Calculated properties

ThPrSbSe in R3m, rhombohedral
functional: r2SCAN+rVV10
formation enthalpy: -1.59 eV per atom

Sn2Li7 in Cmmm, orthorhombic
functional: r2SCAN
formation enthalpy: -0.41 eV per atom
experiment: formation enthalpy -360.9 kJ/mol (powder, calorimetry)

Ta5B12 in Immm, no spin
functional: PBE
formation enthalpy: -0.66 eV per atom

Cd2Li3CsTe4 in I-4m2, tetragonal
functional: r2SCAN
formation enthalpy: -1.00 eV per atom

CaMgSiO4·H2O in Cc, monoclinic
functional: r2SCAN+rVV10
formation enthalpy: -2.60 eV per atom

AuTlRb2S2 in C2/c, monoclinic
functional: r2SCAN+rVV10
formation enthalpy: -0.82 eV per atom

InCuRhMg in F-43m, cubic
functional: r2SCAN
formation enthalpy: -0.33 eV per atom

Bi2Sr2Ba4O11 in I4/m, tetragonal
functional: r2SCAN
formation enthalpy: -2.30 eV per atom

NiCo3Mn2Ge2 in I-42d, tetragonal
functional: r2SCAN
formation enthalpy: -0.30 eV per atom

Sn2Ni in Pa-3, cubic
functional: PBE
formation enthalpy: -0.05 eV per atom

K3Cu3Sb2 in R-3m
functional: HSE06
formation enthalpy: -0.33 eV per atom

Th3Bi4O11I2 in Cm, monoclinic
functional: r2SCAN+rVV10
formation enthalpy: -2.54 eV per atom

BiLa2O3Br3 in C2/m, monoclinic
functional: r2SCAN
formation enthalpy: -2.62 eV per atom

CuLuOSe in P4/nmm, tetragonal
functional: HSE06
formation enthalpy: -2.09 eV per atom

Ag7O8(NO3) in Fmm2
functional: r2SCAN
formation enthalpy: -0.18 eV per atom

PdRb2I5 in P4/mmm, tetragonal
functional: r2SCAN
formation enthalpy: -0.97 eV per atom

Li5CsS3 in P4/nmm, tetragonal
functional: PBE
formation enthalpy: -1.29 eV per atom

Hf2PdTe2 in I4/mmm, tetragonal
functional: r2SCAN+rVV10
formation enthalpy: -0.67 eV per atom

MoTiMn2O6 in P1, triclinic
functional: r2SCAN+U
formation enthalpy: -2.40 eV per atom

MgI2O7 in P1, triclinic
functional: r2SCAN
formation enthalpy: -0.75 eV per atom

CoLaTeO6 in P-31c, trigonal
functional: PBE
formation enthalpy: -1.78 eV per atom

Be2OsB2 in Imm2, orthorhombic
functional: PBE
formation enthalpy: -0.07 eV per atom

Cr2Mo6CN in Fm-3m, cubic
functional: r2SCAN
formation enthalpy: 0.12 eV per atom

KNaSrSn in F-43m
functional: r2SCAN
formation enthalpy: -0.38 eV per atom

LaPS in Pnma, orthorhombic
functional: r2SCAN+rVV10
formation enthalpy: -1.93 eV per atom

TiCe3Sb5 in P63/mcm, hexagonal
functional: r2SCAN
formation enthalpy: -1.10 eV per atom

NiMnS4 in P21/c
functional: r2SCAN
formation enthalpy: -0.55 eV per atom

Al4Re3Mo in P4mm, tetragonal
functional: PBE
formation enthalpy: -0.30 eV per atom

Mn5Na2K3O10 in C2/m, monoclinic
functional: r2SCAN+U+rVV10
formation enthalpy: -1.99 eV per atom

Cs2P2Se6 in Immm, orthorhombic
functional: r2SCAN+rVV10
formation enthalpy: -0.67 eV per atom

Mn5Na5P4N in P-1, triclinic
functional: r2SCAN
formation enthalpy: -0.62 eV per atom

InYTe2 in R-3m, rhombohedral
functional: r2SCAN+rVV10
formation enthalpy: -1.14 eV per atom